We ran r2SCAN meta-GGA on Co2Re3CrB3 in Amm2 (spin polarisation off) and found that its calculated band gap is 0.00 eV.
We ran r2SCAN meta-GGA on TiH in P6_3/mmc and found that its calculated band gap is 0.00 eV.
When SnSr3Se4 in Fmm2 is calculated with HSE06 hybrid DFT, the calculated band gap is 1.72 eV.
We ran r2SCAN meta-GGA on Y3Rh9Sn3Si2 in P-62m and found that its calculated band gap is 0.00 eV.
When Ti2BeO4 in Fd-3m is calculated with DFT (PBE), the calculated band gap is 0.00 eV.
We ran HSE06 hybrid DFT on VAgCl6 in Fddd and found that its calculated band gap is 1.62 eV.
We ran HSE06 hybrid DFT on SnInZnN3 in Cc and found that its calculated band gap is 1.04 eV.
When ReTiCa2O6 in C2/m is calculated with r2SCAN meta-GGA, the calculated band gap is 0.32 eV.
When AgAsSe in Pnma is calculated with r2SCAN+rVV10, the calculated band gap is 0.00 eV.
When Ba3Tl4O5 in R3m (start: r²SCAN) is calculated with GW (G0W0 from r2SCAN), the calculated band gap is 2.60 eV.
When AlNaSe2 in I4/mcm is calculated with HSE06 hybrid DFT, the calculated band gap is 3.22 eV.
When BaSrZnWO6 in I-4 is calculated with HSE06 hybrid DFT, the calculated band gap is 4.64 eV. In experiments on BaSrZnWO6 (Fm-3m), the band gap is 3.5 eV (powder, 295 K, diffuse reflectance).
When MnBa2Ag2O2Se2 in I4/mmm is calculated with r2SCAN meta-GGA, the calculated band gap is 0.40 eV.
When Rb2GeS3 in C2/m is calculated with r2SCAN+rVV10, the calculated band gap is 2.63 eV.
When Ti3Zn2 in I4/mmm is calculated with DFT (PBE), the calculated band gap is 0.00 eV.
When Cs2O in Pnnm is calculated with r2SCAN+rVV10, the calculated band gap is 1.53 eV. When Cs2O (R-3m) is measured, the band gap is 2.0 eV (approximate).
We ran r2SCAN+rVV10 on CsAuCl3 in P4/mbm (no spin) and found that its calculated band gap is 1.08 eV.
When perovskite UKO3 is calculated with HSE06 hybrid DFT, the calculated band gap is 3.76 eV.
We ran GW (G0W0 from r2SCAN) on RuAsP in Pmn21 (start: r²SCAN) and found that its calculated band gap is 0.90 eV. As measured, RuAsP (phase not stated) has an optical gap of 0.8 eV (298 K, approximate, sintered powder, diffuse reflectance).
When RbK3ZnO3 in P1 is calculated with HSE06 hybrid DFT, the calculated band gap is 3.03 eV.
When senarmontite (Sb2O3) is calculated with DD-RSH-CAM with spin-orbit coupling, the calculated band gap is 5.16 eV. When it is measured, the optical gap is 4.0 eV (roughly, for indirect transitions, at an unstated temperature, by optical measurements).
When BeAl2GeO6 in P21 is calculated with HSE06 hybrid DFT, the calculated band gap is 6.31 eV.
When AlRhMn2 in I4/mmm is calculated with r2SCAN meta-GGA, the calculated band gap is 0.00 eV.
We ran HSE06 hybrid DFT on Lu2Ge2O7 in C2/m and found that its calculated band gap is 5.74 eV.
We ran HSEsol on LuCsI4 in I4_1/a and found that its calculated band gap is 4.94 eV.
We ran DFT (PBE) on I in Im-3m and found that its calculated band gap is 0.00 eV. Experiment gives I (Cmce) a band gap of 1.25 eV.
When Cd2AgCsTe3 in P4_2/mmc is calculated with HSE06 hybrid DFT, the calculated band gap is 0.91 eV.
When MnSe2 in Pnnm is calculated with HSE06 hybrid DFT, the calculated band gap is 0.57 eV.
When KCl3 in P2/m is calculated with HSE06 hybrid DFT, the calculated band gap is 3.18 eV.
We ran HSE06 hybrid DFT on HfAsPS2 in R3m and found that its calculated band gap is 0.35 eV.
We ran HSE06 hybrid DFT on ThRb2I6 in Fm-3m and found that its calculated band gap is 3.81 eV.
We ran HSE06 hybrid DFT on chalcopyrite AgFeSe2 in I-42d and found that its calculated band gap is 1.71 eV. As measured, it has a band gap of 0.23 eV (chalcopyrite).